Experimentally, NdZnAsO (P4/nmm) has a band gap of 1.9 eV (optical). Calculations on NdZnAsO [#129] with HSE (remark: 4f levels left out) yield a theoretical band gap Eg of 1.61 eV. Calculations on the (113) surface of Ho2TaPt9 [#123] with r²SCAN yield a molecular H2S adsorption energy (DFT, r2SCAN) of -0.83 eV. With GGA-PBEsol, we obtain for Sr7Mg16NiP16 [#8] a mean atomic volume of 22.5 Å³/atom. With r²SCAN, we obtain for the (10-10) surface of InNb6Te8 [#147] (slab: large) an OOH adsorption energy using the regularized-restored SCAN (r²SCAN) functional of 1.211 eV. With r²SCAN, we obtain for the (001) surface of melilite-type Ca2MgGe2O7 an E_surf of 0.96 J/m². Calculations on AgZn3InS5 [#20] with r2SCAN+rVV10 yield a G of 24 GPa and an E of 65 GPa. With r²SCAN, we obtain for the (11-2) surface of Ca2AgZn3 [Cm] an E_surf of 0.84 J/m². Calculations on the (100) surface of Y3Mg2Ru [#65] with r²SCAN yield an E_surf of 1.04 J/m². With r²SCAN, we obtain for the (011) surface of ThAuAl2 [#63] a workfunction of 3.85 eV. With r²SCAN, we obtain for the (10-11) surface of ErIrSn [P-62m] an E_surf of 1.40 J/m². With r²SCAN, we obtain for UCoAs2 [#129] a ΔHf of -0.71 eV/atom. Calculations on MgGa2SiAs4 [#121] with r²SCAN yield a ΔHf of -0.42 eV/atom. Calculations on orthorhombic Lu2Mo3O12 with PBE0 yield a ΔHf of -2.58 eV/atom. With r²SCAN, we obtain for the (10-2) surface of Ca2Ta2O7 [#14] an adsorption energy for H2O bound to a cationic metal or metalloid centre of -1.31 eV, an adsorption energy for NH3 bound to a cationic metal or metalloid centre of -1.19 eV and an adsorption energy difference (H2O minus NH3) at a metal or metalloid cation site of -0.12 eV. With r2SCAN+rVV10, we obtain for Y2Zr3Si4 [#92] a theoretical band gap Eg of 0.00 eV. Calculations on Hf7OsO16 [#225] with r2SCAN0 yield a net magnetization of 0.00 μ_B/atom.